[HSE06] Zr2ZnAl3 in R-3m: formation energy per atom = -0.57 eV/atom
[SCAN] Fe3PdC in Pm-3m: net magnetic moment μ = 1.74 μB per atom
[r2SCAN] ordered In0.75Al0.25Sb0.75As0.25 in Cm: electron effective mass m* = 0.03 m0
[SOGGA] Rb2CdCl2Br2 in I4/mmm (remark: doubtful): directionally averaged hole effective mass (harmonic mean) = 5.344 m0
[PET-OMat-S (machine-learned potential)] ordered Mg0.6Zn0.4O in Immm: directionally averaged lattice thermal conductivity κL at 300 K = 8.357 W m-1 K-1, direction-averaged lattice contribution to the thermal conductivity at 300 K with every element isotopically pure = 8.489 W m-1 K-1
[r2SCAN] BeInAlTe4 in I-4: total (electronic + ionic) dielectric constant = 10.3
[rev-vdW-DF2] h-BN in P63/mmc, at 2 GPa (remark: doubtful): phonon thermal conductivity along the c-axis at 300 K = 11.42 W m-1 K-1; vs measured: BN (hexagonal (α-BN), P63/mmc) at ambient pressure: thermal conductivity = 2.9 W/(m K) (along c)
[PBEsol] Mg4Se3Te in R3m: theoretical energy band gap = 1.48 eV
[PBEsol] Ti2Co2Al in Immm: mean atomic volume = 13.4 Å3/atom
[HSE06] AlN in P42/mnm, +3% uniaxial strain along [110], other dimensions held: theoretical minimum direct band gap = 5.035 eV; vs measured: AlN (F-43m): smallest direct gap = 5.93 eV (film, spectroscopic ellipsometry)
[HSE06] Mg2EuAs2 in P-3m1, -0.5% biaxial strain in the (0001) plane (remark: without LO-TO splitting): ω_max(Γ) = 275 1/cm
[AM05+U] Cu3VS3Se in R3m, -0.75% uniaxial strain along [11-20]: mean atomic volume = 19.9 Å3/atom
[PET-MAD-S 1.6 (machine-learned potential)] Ge7S2SeTe4 in R3m (remark: without LO-TO splitting): ω_max(Γ) = 250 1/cm
[PBEsol] K3InNb2O8 in P-3m1: directionally averaged hole effective mass (harmonic mean) = 2.437 m0, isotropic shear modulus μ (Hill approximation) = 25.31 GPa, modulus of elasticity (Hill average) = 64.16 GPa, single-crystal elastic constant C11 = 98.36 GPa, single-crystal elastic constant C12 = 31.66 GPa
[HSE06] FeGa2Se4 in I-42m (remark: doubtful): theoretical energy band gap = 1.90 eV
[WC] delafossite YCuO2 in R-3m, -1% biaxial strain in the (11-20) plane: theoretical energy band gap = 2.63 eV; vs measured: unstrained YCuO2 (phase not stated): optical gap = 3.5 eV
[r²SCAN+D3(BJ)] MgSeO4 in Cmcm: mean atomic volume = 11.8 Å3/atom
[HSE06] Zr3SnO in Pm-3m (remark: without LO-TO splitting): ω_max(Γ) = 463 1/cm
[PBE0] BeHg2O3 in Imm2: theoretical minimum direct band gap = 1.122 eV
[PBEsol] BaPdAg2 in R-3m: DOS within ~0.2 eV of EF = 0.443 states/eV per atom, average vF = 5.964 10⁵ m/s, isotropic shear modulus μ (Hill approximation) = 17.83 GPa, modulus of elasticity (Hill average) = 47.94 GPa, single-crystal elastic constant C11 = 117.4 GPa, single-crystal elastic constant C12 = 51.85 GPa
[PBEsol] rock-salt ZrN, +0.8% biaxial strain in the (110) plane: mean atomic volume = 11.9 Å3/atom; vs measured: unstrained ZrN (Fm-3m): volume = 11.99 Å³/atom (diffraction)
[PET-OMAD-S (machine-learned potential)] LaBiO2S in P3m1: mean atomic volume = 18.8 Å3/atom
[HSE06] NbPd6Ga in P4/mmm (remark: doubtful: it includes the strain energy of another functional's geometry): formation energy per atom = -0.63 eV/atom
[PBEsol] ScGe2TaO8 in I-4m2: formation energy per atom = -2.43 eV/atom